Simulation summary

Compound  Space group  Case  Theory  Remark  Result  experiment
SnSi₂Ge₃  P3m1  vanadium replacing Sn, 1 out of 4  GGA-PBEsol  -  electronic DOS in a window of about ±0.4 eV centered on the Fermi energy 0.195 states/eV per atom; near-EF spin polarization 38.22 %; total spin moment ms of the cell 1.127 μ_B; largest local magnetic moment (spin contribution) 1.183 μ_B  -
cubic Laves phase NbCr₂  -  Ta replacing Nb, 25% Ta-doped  SCAN  doubtful  electronic DOS in a window of about ±0.4 eV centered on the Fermi energy 0.913 states/eV per atom  -
Co  Fm-3m  -  SCAN  -  electronic DOS in a window of about ±0.4 eV centered on the Fermi energy 0.610 states/eV per atom; near-EF spin polarization -60.53 %; largest local magnetic moment (spin contribution) 1.839 μ_B  Co (cubic close-packed (fcc), nanocrystalline, Fm-3m): ordered moment = 1.8 μB (film, 21.6 nm, for Co, 300 K, SQUID magnetometry)
Pt3CuAl4  R3  -  MS2  doubtful: the average over energy may be far from the value at the Fermi level itself, and can even change the other way  electronic DOS in a window of about ±0.4 eV centered on the Fermi energy 0.209 states/eV per atom  -
Mn₂CoNi  Pmmm  -  DFT-LDA  -  electronic DOS in a window of about ±0.4 eV centered on the Fermi energy 1.520 states/eV per atom  -
Nb  Im-3m  neutral Nb vacancy, 32-atom cell  GGA-PBE  doubtful  electronic DOS in a window of about ±0.4 eV centered on the Fermi energy 1.276 states/eV per atom  -
TiTaCN  R3m  neutral Ti monovacancy, 28-atom simulation cell  r²SCAN  -  electronic DOS in a window of about ±0.4 eV centered on the Fermi energy 0.246 states/eV per atom  -
HfNbO4  P-4m2  -  DFT-LDA  doubtful  electronic DOS in a window of about ±0.4 eV centered on the Fermi energy 0.517 states/eV per atom  -
Co3Pt2Al  P2/m  -  GGA-PBEsol  -  electronic DOS in a window of about ±0.4 eV centered on the Fermi energy 1.215 states/eV per atom; near-EF spin polarization -62.65 %; largest local magnetic moment (spin contribution) 1.642 μ_B  -
tetragonal WSi2  I4/mmm  Sn substituting for Si, under +2% of biaxial strain in the (001) plane, 25% Sn  AM05  -  electronic DOS in a window of about ±0.4 eV centered on the Fermi energy 0.176 states/eV per atom  -
Pt2Ge  P31m  -  r²SCAN  -  electronic DOS in a window of about ±0.4 eV centered on the Fermi energy 0.208 states/eV per atom  -
Fe₂CoNiB₄  Pm  -  GGA-PBEsol  -  electronic DOS in a window of about ±0.4 eV centered on the Fermi energy 0.564 states/eV per atom; near-EF spin polarization -39.61 %; largest local magnetic moment (spin contribution) 0.710 μ_B  -